{"compound": "trigonal GaBaTeO6", "space_group": "P-31c", "method": "hybrid DFT (HSE06)", "calculated electronic band gap [eV]": 0.44}
{"compound": "triclinic UK4O5", "space_group": "P-1", "method": "r2SCAN+SOC", "remark": "The holes are so heavy that they may hop rather than move in bands, which the calculation assumes", "Seebeck coefficient at zero doping and 900 K with 1/τ(E) ∝ DOS(E) [μV/K]": 1211}
{"compound": "hexagonal Ir2NiBa3O9", "space_group": "P63/mmc", "method": "r2SCAN+U", "Ir quadrupolar coupling magnitude [MHz]": 87.0, "maximum iridium nuclear quadrupole resonance (NQR) frequency [MHz]": 43.5}
{"compound": "a-Ti0.8Ga0.2O1.9 gate dielectric on gallium arsenide", "method": "DFT (r2SCAN)", "remark": "a learned potential made the glass; this method failed its lab check", "ρ (insulator) [g/cc]": 3.468, "relative permittivity of the insulating film at optical frequencies": 4.238}
{"compound": "CoRhGa2", "space_group": "P4/mmm", "method": "r2SCAN+SOC", "magnetocrystalline anisotropy energy per unit volume [MJ/m³]": 0.25, "magnetocrystalline energy [meV per magnetic atom]": 0.079}
{"compound": "monoclinic AuNaCl6", "space_group": "C2/m", "method": "r2SCAN+rVV10", "Au quadrupolar coupling magnitude [MHz]": 29.4, "maximum gold nuclear quadrupole resonance (NQR) frequency [MHz]": 15.0}
{"compound": "triclinic MnAg3Br2Cl6", "space_group": "P-1", "method": "r2SCAN+U+rVV10", "PDOS(E_F) of silver 4d orbitals per eV per atom of Ag": 0.46, "PDOS(E_F) of manganese 3d orbitals per eV per atom of Mn": 0.063, "PDOS(E_F) of bromine 4p orbitals per eV per atom of Br": 0.65, "PDOS(E_F) of chlorine 3p orbitals per eV per atom of Cl": 0.22}
{"compound": "Y2SiO4Se", "space_group": "Pbcm", "method": "DFT (r2SCAN)", "electron polaron effective mass [mₑ]": 5.4}
{"compound": "LiI", "space_group": "Fm-3m", "method": "MS2", "remark": "without LO-TO splitting", "maximum zone-center phonon frequency (no LO-TO splitting) [cm^-1]": 130, "experimental value": "LiI (Fm-3m): highest zone-centre phonon = 144 cm⁻¹ (film, far-infrared transmission)"}
{"compound": "tetragonal magnesium germanium nitride", "space_group": "I-42d", "method": "DFT (r2SCAN)", "hole-polaron mass m_pol [mₑ]": 1.7}
{"compound": "F-terminated diamond (110)–YIn interface", "method": "DFT (r2SCAN)", "γ_int [J/m²]": -7.63}
{"compound": "hexagonal-diamond Ge", "space_group": "P63/mmc", "method": "HSE06+SOC", "thermopower S (undoped, T = 300 K) [μV/K]": -197, "thermopower S (undoped, T = 600 K) [μV/K]": -194, "thermopower S (undoped, T = 900 K) [μV/K]": -193}
{"compound": "monoclinic BiYSe3", "space_group": "P21/m", "system": "holes", "method": "r2SCAN+SOC", "remark": "The undoped crystal's own electrons and holes change the coefficient by 10 μV/K or more up to 10¹⁸ per cm³ at 900 K, and the second set's often at heavier doping and lower temperature too. Those values hang on the gap, and on giving electrons and holes the same relaxation time. r2SCAN usually makes a gap too narrow. HSE06 gives these bands a gap of 1.04 eV", "largest ratio of power factor to scattering time at 600 K with a thermopower of at least 100 μV/K in magnitude [×10¹⁰ W/(m K² s)]": 11}
{"compound": "junction between AlxGa1−xAs (x = 0.125) and aluminum arsenide (substrate: GaAs(001))", "method": "HSE06+SOC", "conduction band step from Al0.125Ga0.875As to AlAs [eV]": -0.021}
{"compound": "tetragonal IrFe2Ta", "space_group": "P4/mmm", "method": "r2SCAN+SOC", "magnetocrystalline anisotropy energy per unit volume [MJ/m³]": -15.3, "magnetocrystalline energy [meV per magnetic atom]": -2.6}
{"compound": "tetragonal Os2PuSi2", "space_group": "I4/mmm", "system": "189Os Mössbauer spectrum", "method": "DFT (r2SCAN)", "osmium isomer shift δ_IS (rel. to Ir-189 source) [mm/s]": 0.03, "Os quadrupole coupling constant [mm/s]": 10.38, "principal component of the electric field gradient at the osmium site [×10²¹ V/m²]": 14.6, "EFG asymmetry parameter η at the Os site": 0.00}
{"compound": "La3Y2Se6", "space_group": "R-3m", "method": "r2SCAN+rVV10", "stiffness coefficient c44 [GPa]": 14.8, "stiffness coefficient c14 [GPa]": -6.2}
{"compound": "tetragonal GaAuCu2", "space_group": "I-4m2", "method": "DFT (r2SCAN)", "principal component of the electric field gradient at the gold site [×10²¹ V/m²]": -1.09, "EFG asymmetry parameter η at the Au site": 0.00, "Au quadrupolar coupling magnitude [MHz]": 14.4, "maximum gold nuclear quadrupole resonance (NQR) frequency [MHz]": 7.19}
{"compound": "tetradymite (Bi2Te2S)", "space_group": "R-3m", "system": "Sn on Bi's site", "method": "hybrid DFT (HSE06)", "(−/+) transition level above the valence band [eV]": 0.37, "(−/+) transition level below the conduction band [eV]": 0.41}
{"compound": "rhombohedral IrCdF6", "space_group": "R-3", "system": "193Ir Mössbauer spectrum", "method": "DFT (r2SCAN)", "nuclear quadrupole splitting of Ir [mm/s]": 7.06, "principal component of the electric field gradient at the iridium site [×10²¹ V/m²]": 45.8, "EFG asymmetry parameter η at the Ir site": 0.00}
{"compound": "hexagonal Ga3IrY3Ge2", "space_group": "P-62m", "method": "DFT (r2SCAN)", "principal component of the electric field gradient at the iridium site [×10²¹ V/m²]": 5.30, "EFG asymmetry parameter η at the Ir site": 0.00, "Ir quadrupolar coupling magnitude [MHz]": 105, "maximum iridium nuclear quadrupole resonance (NQR) frequency [MHz]": 52.3}
{"compound": "hexagonal Ir3DyB2", "space_group": "P6/mmm", "method": "DFT (r2SCAN)", "B quadrupolar coupling magnitude [MHz]": 0.304, "maximum boron nuclear quadrupole resonance (NQR) frequency [MHz]": 0.152}
{"compound": "SrAgScSe3", "space_group": "P21/m", "method": "HSE06+SOC", "intrinsic electron or hole concentration at 600 K [cm^-3]": 6.4e+13}
{"compound": "monoclinic OsSr2N4", "space_group": "P21/m", "method": "DFT (r2SCAN)", "principal component of the electric field gradient at the osmium site [×10²¹ V/m²]": 6.75, "EFG asymmetry parameter η at the Os site": 0.88, "Os quadrupolar coupling magnitude [MHz]": 140, "maximum osmium nuclear quadrupole resonance (NQR) frequency [MHz]": 78.8}
{"compound": "orthorhombic AuRb4H3", "space_group": "Pmmm", "method": "r2SCAN+rVV10", "principal component of the electric field gradient at the gold site [×10²¹ V/m²]": -3.07, "EFG asymmetry parameter η at the Au site": 0.50, "Au quadrupolar coupling magnitude [MHz]": 40.6, "maximum gold nuclear quadrupole resonance (NQR) frequency [MHz]": 21.1}
{"compound": "MnIn2SeS3", "space_group": "P1", "method": "r2SCAN+rVV10", "1D u_rms(Mn) at 298 K [Å]": 0.125, "1D u_rms(In) at 298 K [Å]": 0.120, "1D u_rms(Se) at 298 K [Å]": 0.118, "1D u_rms(S) at 298 K [Å]": 0.120}
{"compound": "monoclinic ordered GeTe0.5S0.5", "space_group": "P21/m", "method": "HSE06+SOC", "undoped Seebeck coefficient along the third-best conducting direction at 600 K [μV/K]": 118, "undoped Seebeck coefficient along the third-best conducting direction at 900 K [μV/K]": -74}
{"compound": "Sr3GeO5", "space_group": "P4/ncc", "system": "interstitial Sr, in the growth that favours it most", "method": "r2SCAN with HSE06 band edges", "remark": "further charges may be stable", "formation energy (charge +2, Fermi level at VBM) [eV]": -0.76}
{"compound": "CsLiAuSb", "space_group": "R3m", "method": "r2SCAN+rVV10", "principal component of the electric field gradient at the gold site [×10²¹ V/m²]": 38.8, "EFG asymmetry parameter η at the Au site": 0.00, "Au quadrupolar coupling magnitude [MHz]": 513, "maximum gold nuclear quadrupole resonance (NQR) frequency [MHz]": 256}
{"compound": "trigonal IrAlLaO6", "space_group": "P-31c", "method": "DFT (r2SCAN)", "principal component of the electric field gradient at the iridium site [×10²¹ V/m²]": 4.80, "EFG asymmetry parameter η at the Ir site": 0.21, "Ir quadrupolar coupling magnitude [MHz]": 94.7, "maximum iridium nuclear quadrupole resonance (NQR) frequency [MHz]": 47.7}
{"compound": "Ra3IrO6", "space_group": "C2/m", "method": "DFT (r2SCAN)", "principal component of the electric field gradient at the iridium site [×10²¹ V/m²]": -2.10, "EFG asymmetry parameter η at the Ir site": 0.19, "Ir quadrupolar coupling magnitude [MHz]": 41.4, "maximum iridium nuclear quadrupole resonance (NQR) frequency [MHz]": 20.8}
{"compound": "Y3Fe4B4C3", "space_group": "I4/mmm", "method": "r2SCAN+SOC", "magnetocrystalline anisotropy energy per unit volume [MJ/m³]": -0.72, "magnetocrystalline energy [meV per magnetic atom]": -0.19}